formula & symmetry & system & method & remark & result & expt. \\
\hline
rhombohedral GaInO$_3$ & R$\bar{3}$ & - & GGA-PBEsol & - & lattice parameter a 5.236 Å; length of lattice vector c 14.11 Å; volumetric mass density 6.917 g/cm^3; mean distance to the closest neighbouring atom 1.987 Å; mean bond length at the In site for 6-fold coordination 2.192 Å & - \\
Al2TaNbO8 & Immm & - & GGA-PBE & - & enthalpy of mixing ΔH$_{mix}$ from the Cmmm end members AlNbO$_4$ and AlTaO$_4$ 0.213 meV per atom; directionally averaged hole effective mass (harmonic mean) 1.674 mₑ & - \\
tetragonal HfTaNbC$_3$ & I4mm & - & rSCAN & - & electronic density of states near the Fermi level (within about 0.2 eV) 0.305 states/eV per atom & - \\
MnP-type iridium monosilicide & - & - & rSCAN & - & electronic density of states near the Fermi level (within about 0.4 eV) 0.350 states/eV per atom & - \\
trigonal HfSSe & P3m1 & chlorine dopant on a sulfur site, 1 out of 9 & PBE+D3(BJ) & - & lattice parameter a 3.644 Å; length of lattice vector c 5.960 Å; ⟨d⟩ from the doped site to its 3 NNs 2.671 Å; change in average atomic volume -0.075 % & - \\
nantokite (copper(I) chloride) & - & (110) surface plane, film thickness 16.9 Å & GGA-PBEsol & - & CBM depth below vacuum 4.04 eV & - \\
hexagonal HCdOCl & P6$_3$mc & bromine dopant on a chlorine site, 1 out of 8 & GGA-PBEsol & doubtful: it includes the strain energy of another functional's geometry & substitution energy E$_{sub}$ 0.33 eV & - \\
monoclinic Mn$_3$Fe$_2$Pt$_3$Ni$_4$ & Pm & - & GGA-PBEsol & not the ground state & atomic volume 12.1 A^3/atom & - \\
orthorhombic TaMo & Cmmm & (100) surface plane, film thickness 6.5 Å & PET-OMAD-S (machine-learned potential) & - & γ$_{surf}$ 3.40 J m⁻² & - \\
ZnZrO3 & R3c & (11-20) surface, 5.3 Å film & GGA-PBEsol & - & calculated energy gap 2.96 eV & - \\
rhombohedral vanadium(III) chloride & R$\bar{3}$ & 2D form, 1L nanosheet & r²SCAN & - & calculated energy gap 0.56 eV & VCl3 (R-3): band gap = 2.08 eV (film, 1 layer, 4.3 K, scanning tunnelling spectroscopy) \\
3R-tungsten disulfide & R3m & 2D form, 3L & PBE+D3(BJ) & - & directionally averaged hole effective mass (harmonic mean) 0.688 mₑ & - \\
columbite titanium dioxide & - & (010) surface plane, film thickness 11.0 Å & revPBE & - & IP 6.97 eV & TiO2 (phase not stated): ionisation energy = 7.3 eV \\
hexagonal cupric oxide & P6$_3$mc & - & LDA & - & lattice parameter a 3.040 Å; length of lattice vector c 5.313 Å; volumetric mass density 6.211 g/cm^3; mean distance to the closest neighbouring atom 1.877 Å; minimum distance between any two atoms 1.877 Å & CuO (tenorite, C2/c): density = 6.4 g/cm³ \\
hcp In & P63/mmc & Cd substituting for In, 4.17% Cd & r²SCAN & - & lattice parameter a 3.298 Å; length of lattice vector c 5.605 Å; ⟨d⟩ from the doped site to its 12 NNs 3.318 Å; change in average atomic volume -0.747 % & - \\
trigonal Ga$_5$AlP$_6$ & P3m1 & neutral phosphorus vacancy (site 5 of 6), 48-atom simulation cell & GGA-PBE & - & average outward movement of the atoms coordinating the defect site -0.113 Å; maximum host-atom displacement Δr$_{max}$ 0.273 Å & - \\
tetragonal PbSnTe$_2$ & P4/mmm & (110) surface plane, film thickness 9.6 Å & r²SCAN & - & mean distance to the closest neighbouring atom 3.115 Å; slab thickness d between the centres of the outermost atoms 6.430 Å; minimum distance between any two atoms 3.025 Å & - \\
RuAl & - & (110) film, about 11 Å thick, with Ta for the outermost Al & WC & doubtful & electronic density of states near the Fermi level (within about 0.2 eV) 0.695 states/eV per atom & - \\
hexagonal manganese telluride & P6$_3$/mmc & iodine dopant on a tellurium site, 1 out of 16 & LDA & doubtful & net μ$_{spin}$ per cell 39.8 μB; maximum atom-resolved spin moment 2.892 μB & - \\
orthorhombic In$_2$AlAs$_2$Sb & Imm2 & (010) surface plane, film thickness 8.6 Å & LDA & - & γ$_{surf}$ 0.66 J m⁻² & - \\
stishovite (silica) & P4$_2$/mnm & neutral hydrogen at an interstitial site, Si-rich case, periodic cell with 24 atoms & PET-OMat-S (machine-learned potential) & - & formation energy 2.76 eV & - \\
Ga2Ge2O7 & C2/c & (001) surface, 4.6 Å film & HSE06@PBE & - & CBM depth below vacuum 3.78 eV & - \\
trigonal In$_2$GaAsSb$_2$ & P3m1 & (11$\bar{2}$0) surface plane, film thickness 6.7 Å & GGA-PBE & - & γ$_{surf}$ 0.41 J m⁻² & - \\
zinc-blende CdSe & F-43m & neutral Cd vacancy, 32-atom cell, Se-rich & MACE-MPA-0 (machine-learned potential) & - & formation energy 0.68 eV & - \\